DFT results

* rhombohedral YCuSeTe in R-3m: PBEsol V/N 26.5 Å³ per atom
* cubic Ca2AlNbO6 in Fm-3m: HSE06 highest Γ-point phonon frequency of the simulation cell 919.2 cm-1
* monoclinic Y3PdAg2 in C2/m: HSE06 V/N 23.3 Å³ per atom
* monoclinic Ti5Al2 in C2/m: PBEsol elastic Debye temperature θD 498.0 K
* monoclinic TaNbSi3As in Cm, in the TaNbAsP3 lattice: PBEsol lowest zone-centre optic mode frequency (negative when imaginary) 72.87 cm-1
* rhombohedral InSiP in R3m: PET-OMAD-S (machine-learned potential) elastic constant C44 30.45 GPa, νH 0.287, Vickers hardness (empirical model) 5.247 GPa, longitudinal acoustic velocity (polycrystalline average) 5.326 km s⁻¹, S-wave velocity of the polycrystalline material 2.911 km s⁻¹, elastic Debye temperature θD 337.6 K
* tetragonal BaAu2Sn2 in I4/mmm, strained +3% in shear between [110] and [001]: r2SCAN lowest zone-centre optic mode frequency (negative when imaginary) 42.36 cm-1
* monoclinic LuBrI2 in P21/m, (010) biaxial strain, ε = +0.75%: r2SCAN+D3(BJ) cell length a 8.266 Å, b 3.910 Å, lattice parameter c 9.884 Å, calculated density 5.657 g cm⁻³, ⟨dNN⟩ 2.935 Å, shortest bond length from I to its first coordination sphere 2.994 Å
* monoclinic CsAgAlF6 in C2, in the RbAgAlF6 lattice: r2SCAN+SOC density of states within about 0.2 eV of the Fermi energy 0.607 states/eV per atom
* tetragonal Al4SnSb2Te in I-42m: r2SCAN calculated density 4.150 g cm⁻³, ⟨dNN⟩ 2.663 Å, cell length a 6.199 Å, lattice parameter c 12.45 Å, mean interatomic distance between aluminum and its 4 nearest neighbouring atoms 2.689 Å
* orthorhombic HfAl5 in Cmmm: PET-OMat-S (machine-learned potential) (remark: doubtful: the cell is unstable against strain in DFT) modulus of rigidity (Hill average) 41.91 GPa, VRH-averaged elastic modulus E 109.5 GPa, νH 0.307, longitudinal acoustic velocity (polycrystalline average) 5.428 km s⁻¹, S-wave velocity of the polycrystalline material 2.865 km s⁻¹, elastic Debye temperature θD 370.9 K
* orthorhombic BaLaAgS3 in Cmcm, under uniaxial strain of +3% in the [001] direction: PBEsol+D3(BJ) V/N 24.5 Å³ per atom
* monoclinic NaAuSnSe2 in P2/c: MACE-MPA-0 (machine-learned potential) lowest zone-centre optic mode frequency (negative when imaginary) 30.36 cm-1
* La2O2Te in I4/mmm, +1.5% uniaxial strain along [110]: PBEsol calculated direct band gap 2.107 eV
* rhombohedral CaHgO2 in R-3m, under uniaxial strain of +3% in the [11-20] direction: HSE06 calculated band gap 3.85 eV
* SrTe in R3m: LDA calculated band gap 1.75 eV; vs measured: SrTe (Fm-3m): smallest direct gap 3.6 eV (optical spectroscopy)